Simulation summary

Ta2GeTe (Imm2, #44) / LDA (remark: doubtful: it includes the strain energy of another functional's geometry) / formation energy -0.2 eV/atom
PbSnSSe (R3m, #160) / r2SCAN (remark: doubtful: it includes the strain energy of another functional's geometry) / formation energy -0.5 eV/atom
AlCu (R-3m, #166) / PET-OMat-S (machine-learned potential) / formation energy -0.1 eV/atom; vs observed: AlCu (C2/m): formation enthalpy = -9.8 kcal/mol (298 K)
LaAl4 (I4/mmm) / WC (remark: doubtful: it includes the strain energy of another functional's geometry) / formation energy -0.3 eV/atom; vs observed: LaAl4 (phase not stated): formation enthalpy = -42.2 kcal/mol (298 K)
Sr2HfRuO6 (P4/mmm) / PBE / formation energy -2.6 eV/atom
TaVN2 (P-6m2, #187) / SevenNet-0 (machine-learned potential) / formation energy -0.9 eV/atom
GaAlAs2 (Cm, #8) / PBE (remark: doubtful: it includes the strain energy of another functional's geometry) / formation energy -0.4 eV/atom
Hf3S3Te2Se (P31m, #157), free-standing 2D crystal, 1 layer / r2SCAN (remark: doubtful: it includes the strain energy of another functional's geometry) / formation energy -1.5 eV/atom
Al6AsP3Sb2 (C2) / PET-OMat-S (machine-learned potential) / formation energy -0.4 eV/atom
Co3Al2Fe (P-3m1) / LDA (remark: doubtful: it includes the strain energy of another functional's geometry) / formation energy -0.4 eV/atom
BaCaLi2Zn2 (Amm2) / PBE / formation energy -0.1 eV/atom
ZrMoS4 (P-6m2, #187) / PBE (remark: doubtful: it includes the strain energy of another functional's geometry) / formation energy -1.1 eV/atom
Ta2Nb2AsP3 (Cm) / r2SCAN / formation energy -1.0 eV/atom
TiSiC2 (R3m, #160) / PBE / formation energy -0.1 eV/atom
Zn2SnGeO6 (Ima2, #46) / PBE / formation energy -1.4 eV/atom
Hf2CN (Pmmn, #59) / PBEsol (remark: doubtful: it includes the strain energy of another functional's geometry) / formation energy -1.5 eV/atom
c-BN / PBEsol / formation energy -1.4 eV/atom; vs observed: formation enthalpy = -266.9 kJ/mol (powder, 298.15 K, fluorine bomb calorimetry)
Pb4CdS4Se (Cm, #8) / PBE (remark: doubtful: it includes the strain energy of another functional's geometry) / formation energy -0.6 eV/atom
Ba2SrNb3O9 (P-3m1, #164) / PBEsol / formation energy -3.0 eV/atom
HfNbZr4Ti2Si8 (Pm, #6) / LAK (remark: doubtful: it includes the strain energy of another functional's geometry) / formation energy -0.8 eV/atom
CaBe2Ge2 (P4/nmm, #129) / PBEsol / formation energy -0.3 eV/atom
HfTiSi4 (Amm2, #38) / PBEsol (remark: doubtful: it includes the strain energy of another functional's geometry) / formation energy -0.7 eV/atom
CuSnO2 (P4mm) / MACE-MPA-0 (machine-learned potential) (remark: doubtful: it includes the strain energy of another functional's geometry) / formation energy -0.9 eV/atom
GaAl3P4 (Cc) / r2SCAN / formation energy -0.7 eV/atom